When B4 MgSe ((10-10) biaxial strain, ε = -1.2%) is calculated with DFT-PBEsol (remark: without LO-TO splitting), the highest Γ-point phonon frequency is 291 cm-1.
We ran PET-OMat-S (machine-learned potential) on YScInN3 (space group I4mm) (remark: without LO-TO splitting) and found that its highest Γ-point phonon frequency is 567 cm-1.
When Cd5SnS4Se2 (space group P-3m1) is calculated with DFT-PBEsol (remark: without LO-TO splitting), the highest Γ-point phonon frequency is 250 cm-1.
When W3Fe5 (space group No. 123) (under 3 GPa pressure) is calculated with DFT-PBEsol (remark: without LO-TO splitting), the highest Γ-point phonon frequency is 280 cm-1.
We ran DFT (LDA) on Nb2AuC (space group R-3m) (remark: without LO-TO splitting) and found that its highest Γ-point phonon frequency is 687 cm-1.
We ran r2SCAN+D3(BJ) on TiTeSe2S2 (space group No. 2) ((100) biaxial strain, ε = +1.2%) (remark: without LO-TO splitting) and found that its highest Γ-point phonon frequency is 318 cm-1.
We ran DFT-PBEsol on Ti2N2O (space group I4/mmm) (remark: without LO-TO splitting) and found that its highest Γ-point phonon frequency is 769 cm-1.
When SrO (space group P63/mmc) is calculated with vdW-DF2 (remark: without LO-TO splitting), the highest Γ-point phonon frequency is 321 cm-1. Measurements on SrO (Fm-3m) find a highest zone-centre phonon of 224 cm⁻¹.
When MgLa2FeSe6 (space group No. 148) is calculated with DFT-r2SCAN (remark: doubtful; without LO-TO splitting), the highest Γ-point phonon frequency is 250 cm-1.
When ZrGaSe (space group No. 129) is calculated with DFT-HSE06 (remark: without LO-TO splitting), the highest Γ-point phonon frequency is 230 cm-1.
We ran DFT-HSE06 on L12 Pt3In (space group Pm-3m) (+1.5% uniaxial strain along [111]) (remark: without LO-TO splitting) and found that its highest Γ-point phonon frequency is 184 cm-1.
When wurtzite CdS (uniaxial strain ∥ [1-100]: -0.75%) is calculated with PET-OMAD-S (machine-learned potential) (remark: without LO-TO splitting), the highest Γ-point phonon frequency is 295 cm-1. As measured, CdS (F-43m) has a highest zone-centre phonon of 246 cm⁻¹ (film, 4.1 nm, 100 K, in situ resonant Raman).
When Ba2As (space group No. 139) is calculated with DFT-PBEsol (remark: without LO-TO splitting), the highest Γ-point phonon frequency is 140 cm-1.
We ran DFT-PBEsol on IrSiSe (space group No. 14) (remark: without LO-TO splitting) and found that its highest Γ-point phonon frequency is 507 cm-1.
When AgSc2AsSe2 (space group No. 119) (same cell size and shape as AgGa2AsSe2) is calculated with DFT-r2SCAN (remark: without LO-TO splitting), the highest Γ-point phonon frequency is 342 cm-1.
We ran DFT-r2SCAN on Na2CuAsSe4 (space group I-42m) (remark: without LO-TO splitting) and found that its highest Γ-point phonon frequency is 272 cm-1.
We ran DFT-HSE06 on ZrS (space group No. 189) (remark: without LO-TO splitting) and found that its highest Γ-point phonon frequency is 384 cm-1.
We ran PET-MAD-S 1.6 (machine-learned potential) on Mg2Cd5STe6 (space group R3m) (+2.4% biaxial strain in the (0001) plane) (remark: without LO-TO splitting) and found that its highest Γ-point phonon frequency is 355 cm-1.
We ran DFT-PBEsol on Y2NiAg (space group No. 38) (shear strain of +2.25% between the [001] and [100] directions) (remark: without LO-TO splitting) and found that its highest Γ-point phonon frequency is 188 cm-1.
When VB2 (space group No. 166) is calculated with DFT-r2SCAN (remark: without LO-TO splitting), the highest Γ-point phonon frequency is 989 cm-1.
When SrCa3Ge2O8 (space group No. 6) (same cell size and shape as SrCa3Sn2O8) is calculated with DFT-PBEsol (remark: without LO-TO splitting), the highest Γ-point phonon frequency is 611 cm-1.
When K5LiO2Po (space group No. 123) is calculated with PET-MAD-S 1.6 (machine-learned potential) (remark: without LO-TO splitting), the highest Γ-point phonon frequency is 807 cm-1.
When Mg2Cd2Zn2Te5S (space group C2) is calculated with DFT-PBEsol (remark: without LO-TO splitting), the highest Γ-point phonon frequency is 311 cm-1.
When MgS2 (space group No. 205) ((001) biaxial strain, ε = -2%) is calculated with DFT-PBEsol (remark: without LO-TO splitting), the highest Γ-point phonon frequency is 497 cm-1.